{"compound": "SnTiO4", "space_group": "I-4m2, no. 119", "method": "DD-RSH-CAM", "theoretical minimum vertical band gap [eV]": 5.661}
{"compound": "Zr3In", "space_group": "I4/mmm, no. 139", "method": "hybrid DFT (HSE06)", "lowest optical phonon frequency at Γ (imaginary shown as negative) [cm-1]": 113.5}
{"compound": "Hg2Zn2SeTe3", "space_group": "P3m1, no. 156", "system": "(10-10)-plane biaxial strain: -2.4%", "method": "Stillinger-Weber (force field)", "remark": "without LO-TO splitting", "highest Γ-point phonon frequency [cm-1]": 279}
{"compound": "AlInCu2S4", "space_group": "I-42m, no. 121", "method": "hybrid DFT (HSE06)", "lowest optical phonon frequency at Γ (imaginary shown as negative) [cm-1]": 75.46}
{"compound": "Li2H6PtO6", "space_group": "P-3, no. 147", "system": "(0001)-plane biaxial strain: -0.75%", "method": "HSE06+D3", "strain along the (0001) plane normal [%]": 0.402}
{"compound": "PbSnCd2As4", "space_group": "I-42m, no. 121", "method": "PET-MAD-S 1.6 (machine-learned potential)", "volume [Å^3/atom]": 29.1}
{"compound": "BaSr3Pd", "space_group": "I4mm", "method": "DFT (PBEsol)", "remark": "without LO-TO splitting", "highest Γ-point phonon frequency [cm-1]": 135}
{"compound": "Au2Cs6I3Br", "space_group": "C2, no. 5", "method": "DFT (PBEsol)", "compression modulus [GPa]": 10}
{"compound": "fluorite-type mercury(II) fluoride", "method": "DFT-LDA", "compression modulus [GPa]": 120, "measured": "bulk modulus = 94.4 GPa (powder, high-pressure X-ray diffraction)"}
{"compound": "In2CuTi2Zr", "space_group": "I4/mmm, no. 139", "method": "PET-OMat-S (machine-learned potential)", "lowest optical phonon frequency at Γ (imaginary shown as negative) [cm-1]": 61.73}
{"compound": "Zn3Hg3Se2S4", "space_group": "Cm", "method": "DFT (r2SCAN)", "ΔH_f [eV per atom]": -0.56}
{"compound": "BiSbF6", "space_group": "Amm2, no. 38", "method": "DFT (PBEsol)", "ΔH_f [eV per atom]": -2.33}
{"compound": "In5NP2As2", "space_group": "R3m, no. 160", "system": "(0001)-plane biaxial strain: -1.6%", "method": "r2SCAN+SOC", "volume [Å^3/atom]": 24.1}
{"compound": "Al3Rh2Mn", "space_group": "P4/mmm, no. 123", "system": "at the lattice parameters of MnCo2Al3", "method": "hybrid DFT (HSE06)", "remark": "doubtful; without LO-TO splitting", "highest Γ-point phonon frequency [cm-1]": 416}
{"compound": "ordered Ta0.5Nb0.5Ru3", "space_group": "P4/mmm, no. 123", "method": "BEEF-vdW", "density of states within about 0.2 eV of the Fermi energy [states/eV per atom]": 1.209}
{"compound": "Rb2NaLiSe2", "space_group": "P-4m2", "method": "WC", "ΔH_f [eV per atom]": -1.26}